r2SCAN predicts that an YHf2(11-21) slab [P6/mmm] has a work function of 3.4 eV.

r²SCAN+rVV10 gives α′-Ga2S3 [Cc] a volume of 21 Å³/atom. In experiments on it, the volume is 21.34 Å³/atom (294 K, diffraction).

HSE06 predicts that Ba2HoTaO6 [Fm-3m] (remark: 4f levels left out) has a calculated band gap of 5.0 eV.

r2SCAN gives a W7Zn(0 0 1) slab [C2/m] (remark: on (001), next to Zn) a barrier to splitting gaseous H2 in r2SCAN of 1.19 eV, an energy of H2's fragments side by side in r2SCAN of 0.17 eV and a transition-state energy for splitting H2 in r2SCAN of 1.19 eV.

r2SCAN predicts that Ba2AgInO4 [P4/mmm] has a density of 6.26 g/cm³ and a cohesive energy of 4.63 eV/atom.

HSE06 predicts that Ba6Bi4O [P4/mnc] has a calculated least direct gap of 0.33 eV.

HSE06 gives ZnAlVO5 [Pnnm] a calculated band gap of 3.6 eV.

r²SCAN+rVV10 gives EuAg16Hg7Ge8Te16Se16 [P2] a volume of 29 Å³/atom.